Simulation summary

Within PBEsol, Fe7Al2Ga2 (space group P-6m2) is found to have a density of states N(E) averaged over approximately EF ± 0.4 eV of 0.858 states/eV per atom, a spin polarization near the Fermi level of -41.95 % and a maximum site-projected spin moment of 2.409 Bohr magnetons.
Within PBEsol, trigonal V2NbTa3N6 (space group P321) (-0.8% biaxial strain parallel to (0001)) (remark: doubtful) is found to have a density of states N(E) averaged over approximately EF ± 0.4 eV of 0.210 states/eV per atom.
Within r2SCAN, tetragonal Mn2HfSr3O9 (space group P4mm) (biaxially strained by -2.25% in the (001) plane, cell otherwise fixed) is found to have a density of states N(E) averaged over approximately EF ± 0.4 eV of 0.262 states/eV per atom, a maximum site-projected spin moment of 2.723 Bohr magnetons, an energy difference ΔE with respect to the unstrained lattice of 17.91 meV atom⁻¹ and an avg. in-plane stress (+ = tension) of -10.32 GPa.
orthorhombic Al3Ni3Zr2Y (space group Ima2) was studied in PBEsol, where its density of states N(E) averaged over approximately EF ± 0.4 eV equals 0.592 states/eV per atom.
Within PBEsol, Zr2Mo2C3Si (space group P63mc) (+1.5% uniaxial strain along [1-100]) is found to have a density of states N(E) averaged over approximately EF ± 0.4 eV of 0.371 states/eV per atom, an energy difference ΔE with respect to the unstrained lattice of 2.808 meV atom⁻¹ and an applied uniaxial stress (σ > 0 for tension) of 4.689 GPa.
Within LDA, hexagonal AlTiNbC (space group P6_3mc) is found to have a density of states N(E) averaged over approximately EF ± 0.4 eV of 0.350 states/eV per atom.
In experiments on unstrained Sn6Mn6Hf (P6/mmm), the ordered moment is 2.18 μB (for Mn, at 2 K, by neutron diffraction). Within PBE, hexagonal Sn6Mn6Hf (space group P6/mmm) (+0.75% biaxial strain parallel to (0001)) is found to have a density of states N(E) averaged over approximately EF ± 0.4 eV of 0.564 states/eV per atom, a spin polarization near the Fermi level of -4.66 %, a maximum site-projected spin moment of 2.370 Bohr magnetons, an energy difference ΔE with respect to the unstrained lattice of 1.526 meV atom⁻¹ and an avg. in-plane stress (+ = tension) of 1.986 GPa.
PdCrO2 (space group C2/m) (+3% uniaxial strain along [010], other dimensions held) was studied in PBE (remark: doubtful: the average over energy may be far from the value at the Fermi level itself, and can even change the other way), where its density of states N(E) averaged over approximately EF ± 0.4 eV equals 0.323 states/eV per atom.
Within LDA, Cu3As (space group I-43d) (-2.25% uniaxial strain along [001]) is found to have a density of states N(E) averaged over approximately EF ± 0.4 eV of 0.243 states/eV per atom, an energy difference ΔE with respect to the unstrained lattice of 2.280 meV atom⁻¹ and an applied uniaxial stress (σ > 0 for tension) of -2.276 GPa.
Experimentally, unstrained Fe5B2P (tetragonal, I4/mcm) has an ordered moment of 1.73 μB (for Fe, magnetization). Fe5B2P (space group I4/mcm) (+4.5% biaxial strain in the (001) plane, other dimensions held) was studied in PBEsol, where its density of states N(E) averaged over approximately EF ± 0.4 eV equals 0.907 states/eV per atom, its spin polarization near the Fermi level equals -44.54 %, its maximum site-projected spin moment equals 2.192 Bohr magnetons and its avg. in-plane stress (+ = tension) equals 18.73 GPa.
hexagonal ordered W0.25Mo0.75C (space group P6_3/mmc) (+2.4% biaxial strain parallel to (0001)) was studied in PBEsol, where its density of states N(E) averaged over approximately EF ± 0.4 eV equals 0.374 states/eV per atom, its energy difference ΔE with respect to the unstrained lattice equals 23.91 meV atom⁻¹ and its avg. in-plane stress (+ = tension) equals 15.10 GPa.
Within MS2, rhombohedral GaIn6Sb7 (space group R3m) (remark: doubtful) is found to have a density of states N(E) averaged over approximately EF ± 0.4 eV of 0.034 states/eV per atom.